DFT results

| Formula | Symmetry | Case | Theory | Remark | Result | expt. |
|---|---|---|---|---|---|---|
| lithium fluoroborate (LiBF4) | Cmcm | - | r2SCAN+D3(BJ)-ATM | - | theoretical bandgap 9.87 eV | - |
| Hf4C2SbTe | P-6m2 | - | DFT (PBEsol) | - | atomic volume 17.0 Å³/atom | - |
| ordered Sc0.25In0.5Ga0.25N | C2/m | - | DFT (PBEsol) | doubtful | low-frequency dielectric constant 64.9 | - |
| Pd2NiAl3 | P4/mmm | - | HSE06 hybrid DFT | - | D(E) averaged from about 0.2 eV below to about 0.2 eV above EF 0.275 states/eV per atom | - |
| CdI2-type vanadium(IV) telluride | - | shear strain of +2.25% between the [1-100] and [11-20] directions | HSE12s | - | maximum spin magnetic moment on a single atom 1.970 μB | - |
| orthorhombic mercury oxide | - | under biaxial strain of -1% in the (001) plane | evGW0@r2SCAN | - | theoretical minimum direct band gap 3.244 eV | - |
| rubidium palladium telluride Rb2PdTe2 | Immm | - | r2SCANh | - | theoretical bandgap 1.24 eV | - |
| Ba-Pd-In-Sn compound BaPdInSn2 | I4mm | - | SevenNet-l3i5 (machine-learned potential) | without LO-TO splitting | ω_max(Γ) 146 cm^-1 | - |
| Be3Zn3S5Se | P3m1 | +2% biaxial strain in the (0001) plane, other dimensions held | DFT (PBEsol) | without LO-TO splitting | ω_max(Γ) 608 cm^-1 | - |
| barium gallium aluminum silicide Ba4Ga4AlSi3 | I-42m | - | PBEsol+D3(BJ) | - | D(E) averaged from about 0.4 eV below to about 0.4 eV above EF 0.505 states/eV per atom | - |
| magnesium yttrium rhodium silicide Mg3Y3RhSi2 | P-62m | - | HSE06 hybrid DFT | - | D(E) averaged from about 0.2 eV below to about 0.2 eV above EF 0.387 states/eV per atom | - |
| manganese palladium platinum oxide MnPd2PtO6 | Cmmm | under biaxial strain of +1.5% in the (001) plane | r2SCAN meta-GGA | - | longest center-to-vertex distance in the O coordination polyhedron 2.119 Å; perpendicular strain ε⊥ along the (001) normal -2.135 % | - |
| Pb2TiNbO6 | P4/mmm | +1% biaxial strain in the (001) plane | r2SCAN meta-GGA | - | D(E) averaged from about 0.2 eV below to about 0.2 eV above EF 0.248 states/eV per atom; strain energy 2.889 meV atom⁻¹; mean biaxial stress (tension positive) 3.517 GPa | - |
| Zr4C3O | Pm-3m | - | HSE06 hybrid DFT | - | D(E) averaged from about 0.4 eV below to about 0.4 eV above EF 0.211 states/eV per atom; shear modulus (VRH average) 185.1 GPa; isotropic Young's modulus in the Voigt–Reuss–Hill (VRH) scheme 442.6 GPa; maximum zone-centre vibrational frequency of the computational cell 551.1 cm^-1; Hill-averaged Poisson ratio 0.195; polycrystalline longitudinal sound velocity 8.434 km/s | - |
| Fe-Pt-Ni compound FePt2Ni | P4/mmm | -1.5% strain applied along the [001] axis | MACE-MPA-0 (machine-learned potential) | - | lowest optical-branch frequency at the BZ center (negative for an imaginary mode) 108.8 cm^-1 | - |
| ordered Mg0.2Cd0.8S0.4Se0.6 | Imm2 | under biaxial strain of +3% in the (001) plane | r2SCAN0 | doubtful: the k-mesh, or the interpolation on it, may be too coarse | theoretical bandgap 2.77 eV | - |
| La2Ni3Ge | P-6m2 | +0.5% biaxial strain in the (0001) plane | r2SCAN meta-GGA | - | theoretical bandgap 0.00 eV | - |
| V-Mo compound V5Mo3 | Cmmm | - | r2SCAN meta-GGA | - | lattice parameter a 8.410 Å; unit-cell edge length b 8.795 Å; c-axis length 3.048 Å; density 7.992 g/cc; mean nearest-neighbour distance 2.593 Å | - |
| SrSnSO6 | P312 | - | r2SCAN meta-GGA | - | ΔEf -1.75 eV/atom | - |
| PbS | P21/m | - | HLE16 | - | ε∞ (isotropic average) 6.377; directionally averaged long-wavelength refractive index 2.525 | PbS (Fm-3m): electronic permittivity 17 (infrared refractive index); PbS (rock salt, Fm-3m): refractive index 4.1 (300 K) |
| Ta3Au | P4/mmm | - | DFT (PBEsol) | - | Debye temperature from elastic constants 242.9 K | - |
| Rb2KAt3 | P-3m1 | - | TM | - | ΔEf -1.50 eV/atom | - |
| PdTeSe | P3m1 | - | SCAN | - | atomic volume 21.8 Å³/atom | - |
| ordered Ga0.5Al0.5N | R-3m | - | HSE03 | - | theoretical minimum direct band gap 4.041 eV | - |
| scandium vanadium boride ScVB4 | P6/mmm | - | r2SCAN meta-GGA | without LO-TO splitting | ω_max(Γ) 854 cm^-1 | - |
| Hf-Pt-Pd compound Hf4PtPd | P4/mmm | +2.4% [001] uniaxial strain, lateral dimensions fixed | DFT (PBEsol) | - | D(E) averaged from about 0.2 eV below to about 0.2 eV above EF 0.577 states/eV per atom; uniaxial stress (+ tensile, − compressive) 4.082 GPa | - |
| ScNiSn | F-43m | - | DFT (PBEsol) | - | B0 105 GPa | - |
| layered perovskite K2SrTa2O7 | - | at a pressure of 6 GPa | DFT (PBEsol) | - | theoretical bandgap 2.10 eV | K2SrTa2O7 (I4/mmm) at ambient pressure: band gap 3.8 eV (powder, diffuse reflectance) |
| CaF2-type nickel disilicide | - | - | GAM | - | D(E) averaged from about 0.2 eV below to about 0.2 eV above EF 0.298 states/eV per atom; avg. Fermi velocity vF 6.659 10⁵ m/s; Drude ħω_p (rms average over x, y and z) 5.568 eV; direction-averaged resistivity scaling figure of merit (ρ0λ) 12.43 10⁻¹⁶ Ω m² | plasma energy 4.6 eV (Drude fit to optical constants) |
| titania-II | Pbcn | - | PBEsol+DMFT | - | largest lasting magnetic moment of any d shell in the paramagnetic regime 0.046 μB; largest instantaneous d-shell magnetic moment 1.155 μB | - |
| Mg-Y-Ag compound MgY2Ag | P4/mmm | - | vdW-DF3-opt1 | - | lowest optical-branch frequency at the BZ center (negative for an imaginary mode) 87.85 cm^-1 | - |
| CoAl3 | Cmcm | - | HSE06 hybrid DFT | - | lowest optical-branch frequency at the BZ center (negative for an imaginary mode) 142.8 cm^-1 | - |